First-principles data

According to HSE06, tetragonal ZnBeO2 (space group I-42d) has a computed smallest valence-to-conduction band separation at the same k-point of 4.65 eV.

According to r2SCAN, rhombohedral AlSb(BO3)2 (space group R-3) has a magnetic moment of 0.00 μ_B/atom.

According to r2SCAN, cubic ordered In0.125Al0.875As (space group F-43m) has a mean atomic volume of 23.5 Å³/atom.

At the r2SCAN level, tetragonal La3V2N6 (space group I4/mmm) shows a density of 6.58 g/cm^3, an energy above the lowest-energy combination of other phases of -141 meV per atom, a cohesive energy per atom of 6.06 eV per atom and a density of states at the Fermi energy of 0.25 per eV per atom.

At the r2SCAN level, ilmenite-type MnGeO3 (0001) (space group R-3) shows an ionization potential of 4.09 eV.

At the r2SCAN level, rhombohedral BiSbSeBr (space group R-3m) shows a density of 5.99 g/cm^3, an energy above the lowest-energy combination of other phases of 9 meV per atom and a cohesive energy per atom of 2.64 eV per atom.

At the r2SCAN level, 1T-PtTe2 (no spin) shows a mean atomic volume of 26.2 Å³/atom. In experiments on PtTe2 (P-3m1), the volume is 24.43 Å³/atom (diffraction).

At the r2SCAN level, rhombohedral Sr8Sb10O27 (space group R-3) shows a magnetic moment of 0.00 μ_B/atom.